Bi2FeAlO6 [R3] | DFT-PBEsol | energy of formation -1.7 eV per atom
tantalum titanium vanadium oxide (TaTi2VO8) [Cm] | DFT-PBEsol | energy of formation -2.9 eV per atom
phenacite-type Ge3N4 | PET-MAD-S 1.6+D3(BJ) (machine-learned potential) | energy of formation -0.2 eV per atom [measured: Ge3N4 (phase not stated): formation enthalpy = -68.2 kJ/mol (298 K)]
γ-MoC [P-6m2] | MACE-MPA-0 (machine-learned potential) | energy of formation -0.1 eV per atom [measured: formation enthalpy = -8.4 kJ/mol (simple hexagonal, 298 K)]
PtTi2 intermetallic [Immm] | RPBE (remark: doubtful: it includes the strain energy of another functional's geometry) | energy of formation -0.2 eV per atom
xenotime YPO4 [I4_1/amd] | SCAN (remark: doubtful: it includes the strain energy of another functional's geometry) | energy of formation -3.4 eV per atom
CdVCrO4 [Cmcm] | PBE+U | energy of formation -1.9 eV per atom
tetragonal Sr3Ru2O7 | optB88-vdW (remark: doubtful: it includes the strain energy of another functional's geometry) | energy of formation -2.3 eV per atom
Cu2GePSb [P4mm] | PET-MAD-S 1.6 (machine-learned potential) | energy of formation 0.2 eV per atom
ordered Ba0.5Sr0.5Hf0.5Ti0.5O3 [F-43m] | DFT (r2SCAN) | energy of formation -3.6 eV per atom
molybdenum titanium nitride (MoTi7N8) [P2/m] | PET-OMAD-S (machine-learned potential) | energy of formation -1.8 eV per atom
ordered BaSn0.5Ge0.5S2, 2D slab | DFT-PBE (remark: doubtful: it includes the strain energy of another functional's geometry) | energy of formation -1.1 eV per atom
Mg2PCl [R3m] | SevenNet-l3i5+D3(BJ) (machine-learned potential) | energy of formation -0.9 eV per atom
LiGa intermetallic [Fd-3m] | DFT (LDA) | energy of formation -0.4 eV per atom [measured: formation enthalpy = -69 kJ/mol, or -0.36 eV per atom (by direct reaction calorimetry)]
NiSO4 [Cmcm] | PBE+U | energy of formation -1.7 eV per atom [measured: formation enthalpy = -873.2 kJ/mol (orthorhombic, 298 K)]
KSbSeTe, 2D slab | DFT-PBEsol | energy of formation -0.5 eV per atom
NiAs-type TiTe [P6_3/mmc] | MS2 (remark: doubtful: it includes the strain energy of another functional's geometry) | energy of formation -0.7 eV per atom
LiSbOS [R3m] | vdW-DF-C09 | energy of formation -1.2 eV per atom
cesium copper fluoride (CsCuF2) [R-3m] | DFT (LDA) | energy of formation -1.8 eV per atom
tin zinc telluride (SnZnTe2) [R-3m] | MACE-MPA-0 (machine-learned potential) | energy of formation -0.3 eV per atom
thallium niobium carbide (TlNbC2) [P6_3mc] | MACE-MPA-0+D3(BJ) (machine-learned potential) | energy of formation 0.9 eV per atom
SiSe2 [P6222] | DFT (r2SCAN) | energy of formation -0.2 eV per atom [measured: SiSe2 (Ibam): formation enthalpy = -180 kJ/mol (298 K, thermochemical tables)]
lead tungsten oxide (Pb2WO5) [C2/m] | DFT (r2SCAN) | energy of formation -1.9 eV per atom
tin zinc oxide (SnZnO2) [P4/nmm] | DFT (LDA) | energy of formation -1.4 eV per atom
hafnium ruthenium titanium nitride (HfRuTiN3) [P3m1] | MACE-MPA-0 (machine-learned potential) | energy of formation -1.0 eV per atom
hafnium tantalum titanium oxide (HfTaTiO6) [Imm2] | MACE-MPA-0 (machine-learned potential) | energy of formation -3.1 eV per atom
tantalum phosphide (Ta5P6) [P6_3/mcm] | PET-OMAD-S (machine-learned potential) | energy of formation -0.6 eV per atom
tantalum titanium carbide (Ta2TiC3) [Immm] | DFT (LDA) (remark: doubtful: it includes the strain energy of another functional's geometry) | energy of formation -0.8 eV per atom
TlBiS2 [P-6m2] | DFT-PBEsol | energy of formation -0.1 eV per atom
Co5AuSn2 intermetallic [Amm2] | DFT-PBEsol | energy of formation 0.1 eV per atom
Ca4As2S [P3m1] | DFT-PBEsol | energy of formation -1.0 eV per atom
In4Al2P3Sb3 [P3m1] | PET-OMat-S (machine-learned potential) | energy of formation -0.2 eV per atom